DFT results

crystal	symmetry	system	method	result	experiment
PbCdSeTe	R3m, No. 160	ε_biax = -0.5% in the (0001) plane	RPBE	energy relative to the unstrained cell 0.286 meV/atom; mean in-plane stress, positive in tension -0.297 GPa	-
zincblende Si0.5Ge0.5	-	ε_biax = +0.75% in the (001) plane	SevenNet-0 (machine-learned potential)	volume 22.1 Å³/atom	-
Sr2ZrNbO6	P4/mmm, No. 123	-	r2SCAN	lattice constant a 5.790 Å; lattice constant c 4.095 Å; density 5.507 g/cm³; mean distance to the nearest neighbour 2.198 Å	-
tetragonal bismuth ferrite	-	under 2 GPa	rev-vdW-DF2	net magnetic moment 0.00 μB/atom	BiFeO3 (perovskite): saturation moment per atom = 0.01 μB (in a saturating field, 5 K, weak ferromagnetism of canted antiferromagnet, epitaxial film, SQUID magnetometry)
HfZrS4	P-3m1	+1.6% biaxial strain in the (0001) plane, other dimensions held	GW (G₀W₀@PBE)	calculated smallest direct gap 2.353 eV	-
GeO2 (germania)	P6_422, No. 181	in the unit cell of TiO2	B3LYP	calculated smallest direct gap 3.552 eV	unstrained GeO2 (rutile, P42/mnm): band gap = 4.6 eV (single crystal, spectroscopic ellipsometry)
LaAlO3 (LAO)	Imma, No. 74	-	PBEsol+D3(BJ)	calculated band gap 3.64 eV	LaAlO3 (perovskite): band gap = 5.6 eV (d-state bandgap)
ScNbCl8	P2, No. 3	-	PBE+D3(BJ)	formation energy -1.68 eV/atom	-
ordered Hg0.5Zn0.5S0.5Se0.5	R3m, No. 160	-	PBEsol	lowest optical phonon at the zone centre (negative if imaginary) 32.46 cm⁻¹	-
TiSi (titanium monosilicide)	Cmmm, No. 65	-	PBEsol	volume 14.2 Å³/atom	-
Pt2CuAl	P4/mmm	-	LDA	density of states within about 0.2 eV of the Fermi level 0.182 states/eV per atom; mean Fermi velocity 6.064 10⁵ m/s	-
Mg2SnGeO6	R3	-	PBE	formation energy -2.07 eV/atom	-